PBEsol gives a (101̄0)-oriented surface of wurtzite aluminium phosphide (13.4 Å thin film) a calculated direct gap E_g,dir of 1.843 eV. In the lab, bulk AlP (zincblende, F-43m) shows a smallest direct gap of 3.62 eV (300 K, excitonic gap, photoluminescence).
PBEsol predicts that the (010) surface of AlTaO4 [Pbcn] (11.3 Å film) has an electron affinity χ of 3.8 eV.
LDA predicts that rhombohedral LaAlO3 [R-3c] has a calculated widest band gap in the vicinity of the Fermi level of 3.911 eV and a calculated HOMO-LUMO gap of 3.911 eV. As measured, it has a band gap of 5.6 eV (perovskite).
MACE-MPA-0 (machine-learned potential) predicts that In substituting for Be in BeTeO4 [I-4] (1 in 5) has a substitutional energy of 2.1 eV.
PBE gives a neutral Se antisite on the S site (Se_S) in ordered CdS₀.₅Se₀.₅ [R3m] (28 atoms per supercell, pure elements as reference) (remark: doubtful: it includes the strain energy of another functional's geometry) an E_form of 0.3 eV.
PBEsol predicts that a (112̄0)-oriented surface of TaCo₂Cu [P3m1] (5.3 Å thin film) has a workfunction of 4.5 eV.
r2SCAN predicts that a B-on-C substitution (B_C) (next to 1 Hf, 2 Nb and 3 Ta) in Hf₂Ta₂NbC₅ [C2/m] (sublattice concentration 1/15) has an a-axis lattice constant of 10.65 Å, a b of 3.209 Å, a lattice parameter c of 7.861 Å, an average distance from the impurity site to the 6 nearest atoms of 2.276 Å and a volumetric strain based on volume per atom of 0.574 %.
HSE06@PBE gives a (110)-oriented surface of antifluorite lithium sulphide [Fm3̄m] (10.1 Å thin film) a calculated direct gap E_g,dir of 4.396 eV.
WC gives Pb₂SnS₂Se [P3m1] (remark: doubtful: the gap is so narrow that the bands may be crossed or inverted) a calculated energy band gap of 0.1 eV.
PBE predicts that ordered In₀.₂Ga₀.₄Al₀.₄Sb [Cm] has a mean Sb–neighbor distance (4 nearest neighbors) of 2.725 Å.
SevenNet-l3i5 (machine-learned potential) gives Cs₂PbSnI₅Br [Pmmm] a Voigt–Reuss–Hill shear modulus of 6.60 GPa, a Young's modulus (Voigt–Reuss–Hill average) of 17.72 GPa and a highest Gamma-point phonon wavenumber of the calculated cell of 114.2 1/cm.
PBEsol gives a neutral Li vacancy (V_Li) (13-fold site) in Li₂Si [R3̄m] (24 atoms/cell) an average outward displacement of the defect's nearest neighbors of -0.042 Å and a maximum host-atom displacement of 0.194 Å.
PBE gives a (112̄0)-oriented surface of NbW₂CN₂ [P6̄m2] (7.2 Å thin film) (remark: doubtful: it includes the strain energy of another functional's geometry) a surface energy γ of 3.0 J m-2.
PBE predicts that a (001)-oriented slab of silicon dioxide (t ≈ 9 Å, outermost O atoms replaced with Se) has an electron affinity χ of 4.1 eV.
PET-OMat-S (machine-learned potential) gives a (010)-oriented surface of HfTaCrN₃ [Imm2] (4.4 Å thin film) a surface energy γ of 1.3 J m-2.
PBE predicts that a (010)-oriented surface of CoNiGeSi [Pmn2₁] (10.6 Å thin film) has a density of states N(E) averaged over approximately E_F ± 0.2 eV of 0.789 states/eV per atom.
r2SCAN predicts that a (110)-oriented surface of aluminium antimonide (13.2 Å thin film) has a surface energy γ of 0.7 J m-2.
LAK gives a 2D form of carbon [R3̄m] (N = 3 layers) a workfunction of 4.3 eV. Experiment gives C (graphene, P63/mmc) a work function of 4.6 eV (monolayer).
PBE gives a neutral Nb self-interstitial (Nbᵢ) in ordered YTa₀.₅Nb₀.₅O₄ [C2] (24 atoms/cell) a maximum host-atom displacement of 0.281 Å.
PW91 gives ordered BaZn₀.₇₅Cd₀.₂₅OSe [Pm] a calculated energy band gap of 0.6 eV.
r2SCAN predicts that a (110)-oriented surface of ZrSSe [Imma] (10.7 Å thin film) has an electron affinity χ of 5.2 eV.
PBEsol gives LaYTaNbO₈ [C2] a D_calc of 6.806 g/cm^3, a mean NN distance of 1.971 Å, an a-axis lattice constant of 7.082 Å, a b of 11.12 Å, a lattice parameter c of 5.100 Å and a β (conventional cell) of 130.1 deg.
PET-OMat-S (machine-learned potential) gives In₃Ga₃As₂P₃Sb [Pm] a longitudinal sound velocity v_l (polycrystalline) of 4.466 km s⁻¹, a transverse wave speed c_T in a polycrystalline solid of 2.550 km s⁻¹ and an elastic Debye temperature θ_D of 284.5 K.
r²SCAN+D3(BJ) gives BaSnF4 [P4/nmm] a calculated energy band gap of 3.9 eV.
MACE-MPA-0+D3(BJ) (machine-learned potential) gives a neutral O vacancy (V_O) (site 4 of 5) in ordered Mg₀.₂Zn₀.₈O [R3m] (30 atoms per supercell, pure elements as reference) an E_form of 4.3 eV.
PBE gives a (010)-oriented surface of IrCo₂Al [Immm] (6.1 Å thin film) (remark: doubtful: it includes the strain energy of another functional's geometry) a surface energy γ of 1.9 J m-2.
WC predicts that a Ga-on-Al substitution (Ga_Al) in ordered In₀.₅Al₀.₅As₀.₅Sb₀.₅ [R3m] (sublattice concentration 1/7) (remark: doubtful: it includes the strain energy of another functional's geometry) has a substitutional energy of 0.3 eV.
LDA gives a N-on-O substitution (N_O) in zinc(II) oxide (5.56% N-doped) a maximum spin magnetic moment on a single atom of 0.357 μB.
PBE gives a W-on-In substitution (W_In) (site 3 of 3) in ordered In₁.₅Ga₀.₅O₃ [R3] (sublattice concentration 1/12) (remark: doubtful: the moment doesn't fit the electron count, so bands are partly filled on this k-mesh) a net spin magnetic moment per cell of 1.428 μB and a maximum spin magnetic moment on a single atom of 0.887 μB.
r2SCAN gives the (100) surface of IrPtGe2 [Pmn21] (5.5 Å film) a workfunction of 4.8 eV.
TPSS gives a (100)-oriented surface of zinc dichloride [Pna2₁] (9.6 Å thin film) an electron affinity χ of 3.6 eV.
PBEsol gives WB4 [Immm] a density of states N(E) averaged over approximately E_F ± 0.4 eV of 0.104 states/eV per atom.